First-principles data

optB88-vdW gives a nanosheet of 1T-TiSe2 (3 layers) a work function of 5.53 eV.
LDA predicts that a neutral N interstitial in PdCo3Si8 (space group Cmmm, No. 65) (24-atom cell) has a largest shift of a host atom of 0.512 Å.
PET-OMat-S (machine-learned potential) predicts that Cd2Zn8TeS5Se4 (space group Pm, No. 6) has a bulk modulus of 56 GPa.
RPBE predicts that the (11-20) face of MgScGaO4 (space group R3m, No. 160) (8.2 Å film) has an electron affinity of 2.19 eV.
r2SCAN+rVV10 predicts that the neutral W vacancy in WMoSe3Te (space group P3m1, No. 156) (24-atom cell, from the pure elements) (remark: doubtful: it includes the strain energy of another functional's geometry) has a formation energy of 3.16 eV.
GGA-PBE predicts that Ba2SrPbHf4O12 (space group I4/mmm) has a computed band gap of 3.74 eV.
PET-OMat-S (machine-learned potential) predicts that the (1 1 0) face of rocksalt KF (3.8 Å film) has a surface energy of 0.35 J/m2.
PET-MAD-S 1.6 (machine-learned potential) gives AlIn3N4 (space group Pm-3m) (remark: doubtful: the cell and its end members may not have kept one structure) an energy of mixing from AlN and InN in the Fm-3m structure of 194.4 meV/atom.
r²SCAN predicts that Ba2TiMnSb4 (space group I-4m2, No. 119) (remark: doubtful: it includes the strain energy of another functional's geometry) has a formation energy of -0.80 eV/atom.
r²SCAN predicts that Li2Sr6SbAsO12 (space group R-3, No. 148) has a hole mass (harmonic mean over directions) of 2.112 m_e.
GGA-PBEsol predicts that CoNiSi4 (space group C2/m, No. 12) has a lattice constant a of 12.50 Å, a lattice constant b of 3.766 Å, a lattice constant c of 6.540 Å, a density of 5.035 g/cm³, a mean distance to the nearest neighbour of 2.293 Å and a β of the conventional cell of 99.95 °.
r²SCAN gives the (100) surface of Ni3Te2 (space group P21/m) (12.2 Å film) a work function of 4.43 eV.
WC predicts that In2GaAlO6 (space group P-6m2, No. 187) has a computed widest gap near the Fermi level of 1.491 eV and a computed gap between filled and empty levels of 1.491 eV.
HSE06 predicts that InGaS2 (space group P-6m2, No. 187) has a computed widest gap near the Fermi level of 1.916 eV and a computed gap between filled and empty levels of 1.916 eV.
SevenNet-l3i5 (machine-learned potential) gives m-HfO2 a volume of 11.7 Å³/atom. In experiments on it, the volume is 11.53 Å³/atom (diffraction).
PET-OMat-S (machine-learned potential) gives the (11-20) face of PtAg3Cu4 (space group R3m, No. 160) (5.4 Å film) a surface energy of 1.23 J/m2.
PBE+D3(BJ) gives a nanosheet of NbSSe (space group P63mc, No. 186) (2 layers) a cleavage energy of 0.63 J/m2.
RPBE predicts that a thin (111)-oriented layer of AuBi2 (about 8 Å thick, with Sn for the outermost Bi) (remark: doubtful) has a density of states within about 0.2 eV of the Fermi level of 0.304 states/eV per atom.
RPBE predicts that Sn at the Ti position in a sheet of TiCl3 (12.5% Sn) has an ionization potential of 5.14 eV.
GGA-PBE predicts that NaCuAs (space group P63/mmc, No. 194) (remark: doubtful) has a density of states within about 0.4 eV of the Fermi level of 0.550 states/eV per atom.
GGA-PBE gives the (11-20) surface of BiCu (space group P63/mmc) (11.1 Å film) a surface energy of 0.58 J/m2.
PBE0@PBE gives a nanosheet of Hf2Se3S (space group Cm, No. 8) (2 layers) a computed smallest direct gap of 1.987 eV. In experiments on bulk Hf2Se3S (alloy, P-3m1), the band gap is 1.35 eV (300 K, optical absorption edge).
GGA-PBEsol predicts that a neutral Ag interstitial in Ag (space group Fm-3m) (27-atom cell, from the pure elements) has a formation energy of 5.06 eV.
LDA predicts that a neutral Ga-on-Sb antisite (site 2 of 2) in Ga3PSb2 (space group P3m1) (24-atom cell) (remark: doubtful) has a density of states within about 0.4 eV of the Fermi level of 0.183 states/eV per atom.
r2SCAN+rVV10 gives a thin (11-20)-oriented layer of InGaPAs (about 8 Å thick (on the ordered crystal's own axes)) a computed smallest direct gap of 1.799 eV.
LDA predicts that the (11-20) face of Ag2In (space group R3m, No. 160) (6.1 Å film) has a surface energy of 0.87 J/m2.
GGA-PBE gives Ti2TaVGe4Si4 (space group C222) a density of states within about 0.4 eV of the Fermi level of 0.350 states/eV per atom and an energy of mixing from TiTaGe2Si2 and TiVGe2Si2 in the F222 structure of 1.545 meV/atom.
r2SCAN+rVV10 gives a neutral C vacancy (site 4 of 4) in C4Si (space group R-3m) (70-atom cell) (remark: doubtful: the moment doesn't fit the electron count, so bands are partly filled on this k-mesh) a net spin moment of the cell of 2.444 μB and a largest spin moment on one atom of 0.298 μB.
vdW-DF2 gives the (1 0 0) face of β-Ga2O3 (6.0 Å film) an electron affinity of 5.32 eV. In the lab, the (100) surface of Ga2O3 (C2/m) shows an electron affinity of 4 eV (single crystal, (100) face, photoemission spectroscopy).
GGA-PBEsol predicts that Sr substituting for Ba in Ba2HfZrO6 (space group P4/mmm) (1 in 8) has a computed widest gap near the Fermi level of 3.186 eV and a computed gap between filled and empty levels of 3.186 eV.
GGA-PBEsol predicts that SnSiO4 (space group Cmmm) has a shear modulus (Hill average) of 128.6 GPa and a Young's modulus (Hill average) of 327.8 GPa.
GGA-PBEsol predicts that the (0 1 0) face of GaAlAs2 (space group Cm, No. 8) (10.1 Å film) has a surface energy of 0.76 J/m2.